DFT results

Experimentally, HgIn2S4 (Fd-3m) has a smallest direct gap of 1.75 eV (optical reflection). According to HSE06, corrected for spin-orbit coupling, HgIn2S4 in Fd-3m has a calculated lowest direct bandgap of 1.69 eV. At the HSEsol level, tetragonal SeO$_{2}$ in P4$_{2}$/mbc shows a calculated lowest direct bandgap of 5.47 eV. When Tl4CdI6 (P4/mnc) is measured, the optical gap is 2.8 eV (at an unstated temperature). At the CAM-B3LYP level, tetragonal Tl$_{4}$CdI$_{6}$ in P4/mnc (on the r2SCAN+rVV10 structure) shows a calculated lowest direct bandgap of 5.11 eV. According to r2SCAN+D3, β-CdTeO$_{3}$ in Pnma has a calculated lowest direct bandgap of 3.17 eV. In experiments on CdFe2O4 (alloy, Fd-3m), the smallest direct gap is 2.1 eV (film, 130 nm, optical absorption). According to PBE0, cadmium ferrite (CdFe$_{2}$O$_{4}$) has a calculated lowest direct bandgap of 4.21 eV. At the rVV10 level, half-Heusler ErPdSb (remark: 4f levels left out) shows a calculated lowest direct bandgap of 0.48 eV. When PbCuAsS3 (Pmn21) is measured, the band gap is 1.33 eV (295 K). According to HSEsol, seligmannite (PbCuAsS$_{3}$) has a calculated lowest direct bandgap of 1.65 eV. At the HSEsol level, ScF3 in Pm-3m shows a calculated lowest direct bandgap of 9.37 eV. According to r2SCAN0, antifluorite Na$_{2}$Se has a calculated lowest direct bandgap of 3.99 eV. According to vdW-DF-cx, Co3Al2Si3O12 in Ia-3d has a calculated lowest direct bandgap of 0.92 eV. As measured, Fe2GeO4 (Fd-3m) has an optical gap of 2.3 eV (spinel, single crystal, approximate, optical absorption edge). According to G₀W₀@HSE06, spinel Fe$_{2}$GeO$_{4}$ (on the r2SCAN+U structure) has a calculated lowest direct bandgap of 2.57 eV. At the B3LYP level, orthorhombic perovskite NaMnF$_{3}$ shows a calculated lowest direct bandgap of 5.08 eV.